DFT results

At the HSEsol level, RhAsTe(100) surface (Pca21) (9.2 Å thick) shows a calculated band gap of 0.4 eV. According to HISS, ZrNH(110) surface (F-43m) (8.8 Å thick) has a calculated band gap of 2.8 eV. At the LDA level, dibarium nitride(11-20) surface (R-3m) (7.9 Å thick) shows a calculated band gap of 0.0 eV. In the lab, bulk Ba2N (R-3m) shows a band gap of 0 eV (metallic, no gap). According to N12-SX, MgCd4S5(100) surface (I-4m2) (4.1 Å thick) has a calculated band gap of 3.3 eV.